DFT results

DFT-LDA run on NiCo5Pd2 (space group P3m1), +3% biaxial strain in the (0001) plane finished: calculated energy gap = 0.00 eV
r2SCAN meta-GGA run on Be (space group #194), +1.6% biaxial strain in the (0001) plane finished: mean atomic volume = 8.2 Å^3/atom [measured: unstrained Be (P63/mmc): volume 8.11 Å³/atom (diffraction)]
DFT-LDA run on Sr3MgPtO6 (space group R-3c), +1.6% uniaxial strain along [1-100] (remark: doubtful: the differences between the cells may be largely numerical noise or rounding) finished: mh* (harmonic average over directions) = 1.705 m₀
DFT (PBEsol) run on ordered Ba0.5Sr0.5RuO3 (space group #38), +4.5% shear strain between [001] and [010] finished: average nearest-neighbour interatomic distance = 2.098 Å, shortest center-to-vertex distance in the Ba coordination polyhedron = 2.625 Å, d_max from Ba to its first coordination shell = 2.769 Å
DFT (PBE) run on V3Mn3Sn2 intermetallic (space group #6), -1% uniaxial strain along [010] (remark: doubtful) finished: near-Fermi-level density of states (DOS, window half-width ≈ 0.2 eV) = 0.687 states/eV per atom, spin polarisation near the Fermi level = 10.56 %, largest local magnetic moment (spin contribution) = 2.255 Bohr magnetons
r2SCAN meta-GGA run on PbCdSSe (space group #25) finished: average electron effective mass = 0.45 m₀
LAK run on Ba3TaTi2O9 (space group P4/mmm) (remark: doubtful: it includes the strain energy of another functional's geometry) finished: E_f = -3.37 eV per atom
PET-OMat-S (machine-learned potential) run on ordered Sn0.3Ge0.7 (space group #160) (remark: without LO-TO splitting) finished: maximum zone-center phonon frequency (no LO-TO splitting) = 254 1/cm
DFT (PBEsol) run on copper zinc oxide (CuZnO2) (space group #156) finished: cell length a = 3.178 Å, lattice parameter c = 5.252 Å, crystal density = 5.818 g/cm^3, average nearest-neighbour interatomic distance = 1.937 Å
DFT (PBEsol) run on gallium aluminum nitride (Ga2AlN3) (space group #8), +0.75% biaxial strain in the (001) plane finished: cell length a = 11.71 Å, b-axis length = 3.182 Å, lattice parameter c = 7.455 Å, crystal density = 5.167 g/cm^3, average nearest-neighbour interatomic distance = 1.921 Å, shortest center-to-vertex distance in the Ga coordination polyhedron = 1.935 Å
DFT (PBEsol) run on Mg2Cd4Se3Te3 (space group P3m1) finished: E_f = -0.63 eV per atom
r2SCAN meta-GGA run on GaAlNP (space group #156), +2% biaxial strain in the (0001) plane finished: energy relative to the unstrained structure = 9.979 meV per atom, mean biaxial stress (tension positive) = 5.114 GPa
PET-OMAD-S (machine-learned potential) run on TiPd2Ag intermetallic (space group #225) finished: mean atomic volume = 15.3 Å^3/atom
DFT (PBEsol) run on cesium silver bismuth iodide (Cs2AgBiI6) (space group #123) finished: mean atomic volume = 43.4 Å^3/atom
PBE+rVV10L run on NiAs-type FeTe, +1% uniaxial strain along [0001] finished: calculated energy gap = 0.00 eV
DFT (PBE) run on Hf4CN2 (space group I-4m2), -2.25% uniaxial strain along [110] finished: near-Fermi-level density of states (DOS, window half-width ≈ 0.2 eV) = 0.548 states/eV per atom, energy relative to the unstrained structure = 5.734 meV per atom, axial stress under uniaxial loading (tensile positive) = -6.013 GPa
GFN1-xTB (tight binding) run on gallium aluminum arsenide (Ga2AlAs3) (space group #8) finished: mean atomic volume = 23.2 Å^3/atom
r2SCAN+rVV10 run on chromium niobium sulfide (CrNbS4) (space group #187), +2.4% biaxial strain in the (0001) plane (remark: doubtful) finished: mean atomic volume = 18.6 Å^3/atom
DFT (PBEsol) run on Na2CuO2 (space group Immm) (remark: doubtful: the run may have ended in a false, metastable or unconverged electronic or spin state) finished: near-Fermi-level density of states (DOS, window half-width ≈ 0.2 eV) = 0.600 states/eV per atom, largest local magnetic moment (spin contribution) = 0.000 Bohr magnetons
HSE06@PBE run on BiSbSe2Te (space group R3m) (remark: doubtful: the gap is so narrow that the bands may be crossed or inverted) finished: calculated lowest direct bandgap = 0.034 eV [measured: BiSbSe2Te (alloy, R-3m): band gap 0.16 eV (300 K, onset of infrared transmittance)]
DFT (PBE) run on Cu4Sn4AsP3 (space group P-43m) finished: mean atomic volume = 21.4 Å^3/atom
DFT (PBE) run on calcium magnesium zinc nitride (CaMgZnN2) (space group #13) (remark: without LO-TO splitting) finished: maximum zone-center phonon frequency (no LO-TO splitting) = 547 1/cm
DFT (PBE) run on rock-salt NbN finished: mean atomic volume = 10.8 Å^3/atom [measured: volume 10.50 Å³/atom (diffraction)]
optB86b-vdW run on cobalt iron oxide (CoFe2O4) (space group #227) finished: total magnetic moment per atom = 0.71 Bohr magnetons per atom [measured: saturation moment per atom 0.529 μB (spinel)]
DFT (PBEsol) run on ordered Mg0.2Zn0.8O (space group #8) finished: calculated energy gap = 1.03 eV [measured: Mg0.2Zn0.8O (alloy, wurtzite, P63mc): optical gap 3.75 eV (film, 300 K, nominal composition, Mg fraction 0.1725 by EDX, Tauc plot of absorption)]
vdW-DF2 run on ordered In0.2Al0.8Sb (space group #160), at 3 GPa (remark: doubtful) finished: average electron effective mass = 0.28 m₀
r2SCAN meta-GGA run on sodium copper palladium fluoride (Na4CuPdF8) (space group #2), +1.2% biaxial strain in the (001) plane finished: largest local magnetic moment (spin contribution) = 0.761 Bohr magnetons, energy relative to the unstrained structure = 0.859 meV per atom, mean biaxial stress (tension positive) = 0.897 GPa
DFT-LDA run on MoBC (space group #187) finished: mean atomic volume = 8.2 Å^3/atom
DFT (PBEsol) run on Ta2WCN2 (space group #187) finished: E_f = -0.77 eV per atom
r2SCAN meta-GGA run on β′-AuZn finished: mean atomic volume = 15.7 Å^3/atom [measured: volume 16.23 Å³/atom (diffraction)]
MACE-MPA-0 (machine-learned potential) run on V2SnSiO8 (space group Imm2) finished: bulk elastic modulus = 225 GPa
DFT (PBE) run on Pd2CuAg intermetallic (space group #12) finished: density of states at the Fermi level = 0.516 states/eV per atom, avg. Fermi velocity vF = 5.702 10⁵ m/s, modulus of rigidity (Hill average) = 47.20 GPa, Young's modulus E in the Hill approximation = 127.3 GPa, VRH Poisson's ratio = 0.349, aggregate compressional wave velocity VP = 4.387 km s⁻¹